Within DD-RSH-CAM, Bi4V2O11 [P-1, triclinic] is found to have a calculated largest gap near EF of 4.385 eV and a calculated energy separation between the highest filled and lowest empty states of 4.385 eV.
Within HISS, a neutral native Cd interstitial in Mg2CdZnSe4 [Cm, monoclinic] (32 atoms per supercell) is found to have a calculated largest gap near EF of 1.238 eV and a calculated energy separation between the highest filled and lowest empty states of 0.940 eV.
A Sn dopant on a Pt site (site 3 of 4) in a sheet of Pt4S3Se5 (1 in every 12 substituted) was studied in HSE12s, where its calculated largest gap near EF equals 2.121 eV and its calculated energy separation between the highest filled and lowest empty states equals 2.121 eV.
A Te dopant on a S site (site 2 of 3) in Sr2SiS4 [P21/m, monoclinic] (1 in every 16 substituted) was studied in r²SCAN, where its calculated largest gap near EF equals 3.013 eV and its calculated energy separation between the highest filled and lowest empty states equals 3.013 eV. In experiments on Sr2SiS4 (P21/m), the optical gap is 4.35 eV (roughly, the onset of absorption, at an unstated temperature, by diffuse reflectance, on a powder).
Within PBEsol, BaH4O2Br2 [C2/c, monoclinic] is found to have a calculated largest gap near EF of 4.462 eV and a calculated energy separation between the highest filled and lowest empty states of 4.462 eV.
Within LDA, NaIrS2 [P-3m1] is found to have a calculated largest gap near EF of 0.930 eV and a calculated energy separation between the highest filled and lowest empty states of 0.930 eV.
An As dopant on a P site in monoclinic lithium barium orthophosphate (1 in every 6 substituted) was studied in r²SCAN, where its calculated largest gap near EF equals 5.063 eV and its calculated energy separation between the highest filled and lowest empty states equals 5.063 eV.
Within HSE06, GaAl6NP6 [Cm, monoclinic] is found to have a calculated largest gap near EF of 1.640 eV and a calculated energy separation between the highest filled and lowest empty states of 1.640 eV.
carborundum [P3m1, trigonal] was studied in DD-PBE0, where its calculated largest gap near EF equals 2.666 eV and its calculated energy separation between the highest filled and lowest empty states equals 2.666 eV. In experiments on SiC (phase not stated), the band gap is 2.86 eV (298 K, one of two polymorphs).
A Ru dopant on a W site in tungstic oxide [P-421m, tetragonal] (1 in every 8 substituted) was studied in DD-PBE0 (remark: doubtful), where its calculated largest gap near EF equals 1.145 eV. Experiment gives undoped WO3 (phase not stated) a band gap of 2.7 eV (indirect, approximate).
LaTaO4 [Cmc21] was studied in DD-r²SCANH, where its calculated largest gap near EF equals 5.835 eV and its calculated energy separation between the highest filled and lowest empty states equals 5.835 eV.
Within DD-RSH-CAM, NaCaVO4 [Cmcm] is found to have a calculated largest gap near EF of 7.699 eV and a calculated energy separation between the highest filled and lowest empty states of 7.699 eV.
Within HSE06, the neutral He interstitial in germanium carbide [P63/mmc, hexagonal] (36 atoms per supercell) is found to have a calculated largest gap near EF of 0.999 eV and a calculated energy separation between the highest filled and lowest empty states of 0.999 eV.
Within HSE06, a Cl dopant on an As site in zinc-blende aluminium arsenide [F-43m, cubic] (1 in every 27 substituted) is found to have a calculated largest gap near EF of 1.881 eV. As measured, undoped AlAs (F-43m) has a band gap of 2.13 eV (indirect).
A Pd dopant on a Sb site (5-fold site) in orthorhombic antimony(III) sulfide (1 in every 16 substituted) was studied in HSE06, where its calculated largest gap near EF equals 1.183 eV, its calculated energy separation between the highest filled and lowest empty states equals 1.183 eV, its total magnetic moment per cell equals 1 μB and its largest on-site spin moment equals 0.339 μB. In the lab, undoped Sb2S3 (orthorhombic, Pnma) shows a band gap of 1.72 eV (298 K, direct).
Within HSE06, a Zn dopant on a Ga site (next to 1 As and 3 P) in GaAl2PAs2 [P3m1, trigonal] (1 in every 8 substituted) is found to have a calculated largest gap near EF of 1.940 eV and a calculated energy separation between the highest filled and lowest empty states of 0.000 eV.